Compound & Space group & System & Method & Remark & Volume [Å³/atom] & measured \\
\hline
SnSi$_{2}$O$_{6}$ & C222 & - & rigid-ion Morse (force field) & - & 16.8 & - \\
VPF & Cmmm & - & PW91 & not the ground state & 15.0 & - \\
B2 MgSc & Pm-3m & started as Pmma & DFT-PBE & - & 23.6 & - \\
AlB$_{2}$P$_{3}$ & P3m1 & -0.5% uniaxial deformation along [0001] & PET-OMAD-S (machine-learned potential) & - & 14.1 & - \\
SrCu2Ga & R-3m & +1% uniaxial strain along [0001] & PET-MAD-S 1.6 (machine-learned potential) & - & 20.8 & unstrained SrCu2Ga (R-3m): volume 20.96 Å³/atom (diffraction) \\
ordered Mg$_{0.2}$Cd$_{0.2}$Zn$_{0.6}$Te & R3m & - & PBE+D4 & - & 30.6 & - \\
Al2O3 & R-3 & -1.5% biaxial strain in the (0001) plane & SevenNet-0 (machine-learned potential) & - & 9.0 & unstrained Al2O3 (R-3c): volume 8.49 Å³/atom (diffraction) \\
EuPdGe$_{2}$ & Immm & - & PBE+U & - & 21.3 & - \\
TaO2F & P4/mmm & -0.75% uniaxial strain along [110] & DFT-PBEsol & - & 15.1 & - \\
Ni3Fe & R-3m & -2.4% uniaxial strain along [0001] & EAM (force field) & - & 10.9 & unstrained Ni3Fe (Pm-3m): volume 11.14 Å³/atom (diffraction) \\
ordered Zr$_{0.5}$Hf$_{0.5}$H & Pmm2 & - & DFT-PBE & - & 12.8 & - \\
ordered Hf$_{0.5}$Zr$_{0.5}$O$_{2}$ & Cmmm & biaxially strained by -3% in the (001) plane & SevenNet-l3i5 (machine-learned potential) & - & 12.5 & - \\
RuCo$_{5}$Cu & P$\bar{6}$m2 & - & DFT-PBE & - & 11.5 & - \\
Ba2LaRuO6 & P-1 & at 5 GPa & MACE-MPA-0 (machine-learned potential) & - & 15.5 & Ba2LaRuO6 (P-1) at ambient pressure: volume 15.59 Å³/atom (diffraction) \\
ZrPtNi$_{2}$Si$_{4}$ & Pm & - & PET-OMat-S (machine-learned potential) & - & 14.8 & - \\
VNb2TaO8 & Cmm2 & -0.5% biaxial strain in the (001) plane & DFT-r2SCAN & - & 11.5 & - \\